Computed values

We ran MACE-MPA-0 (machine-learned potential) on CoPt₃Si₈ (Cmmm) and found that its atomic volume is 15.5 A^3/atom.

We ran DFT (PBE) on K₃S₂O (P3) (under biaxial strain of -0.8% in the (0001) plane) and found that its cell parameter a is 8.189 Å, its cell length c is 5.568 Å, its density ρ is 2.028 g/cm3, its average nearest-neighbor distance is 2.295 Å, its shortest K–neighbor distance in the first coordination shell is 2.689 Å and its longest K bond length in the first coordination shell is 2.790 Å.

We ran DFT-LDA on rutile-type zirconium(IV) oxide (P4₂/mnm) and found that its theoretical VBM–CBM gap is 3.58 eV. Measurements on ZrO2 (phase not stated) find a band gap of 5.8 eV (indirect).

When NaLi2F3 (I4/mmm) (+2% uniaxial strain along [001]) is calculated with rSCAN, the conduction-band effective mass is 0.71 m_e.

When MgSe₂ (P6₃/mmc) is calculated with DFT (PBEsol), the atomic volume is 24.5 A^3/atom.

When Ge₃S₂Te (P-3m1) is calculated with PET-MAD-S 1.6 (machine-learned potential), the c44 is 53.02 GPa, the ν_H is 0.233, the polycrystalline longitudinal sound velocity is 4.620 km s⁻¹, the polycrystalline shear wave velocity is 2.727 km s⁻¹ and the θ_D^el is 320.5 K.

When NaLiC₂ (Imm2) is calculated with r²SCAN+D3(BJ), the conduction-band effective mass is 0.76 m_e.

We ran DFT (PBEsol) on ZnNi₂O₄ (Imma) (uniaxial strain ∥ [100]: -0.75%) and found that its mean density of states in a window of roughly ±0.4 eV centred on E_F is 0.585 states/eV per atom, its highest spin magnetic moment among all atomic sites is 0.727 μ_B, its strain energy is 2.929 meV atom⁻¹, its uniaxial stress (+ tensile, − compressive) is -0.831 GPa and its spin polarization around the Fermi energy is 0.71 %.

When As₂ScB₃N₆ (P3m1) (in the As₂AlB₃N₆ lattice) is calculated with PBE+D3(BJ), the average nearest-neighbor distance is 1.742 Å and the avg. NN distance at the Sc site (3 neighbors) is 1.981 Å.

We ran CHGNet 0.3.0 (machine-learned potential) on Cu₂Ni₃SbO₈ (R-3m) (remark: without LO-TO splitting) and found that its highest-frequency Γ mode without LO–TO splitting is 502 cm^-1.

When PbSnTe₂ (P4/mmm) is calculated with PET-MAD-S 1.6 (machine-learned potential) (remark: without LO-TO splitting), the highest-frequency Γ mode without LO–TO splitting is 68 cm^-1. As measured, Pb0.5Sn0.5Te (alloy, cubic rocksalt, Fm-3m) has a highest zone-centre phonon of 29.04 cm⁻¹ (5 K, inelastic neutron scattering).

We ran DFT (PBE) on SrAl2ZrO6 (P4/mmm) and found that its theoretical VBM–CBM gap is 1.75 eV.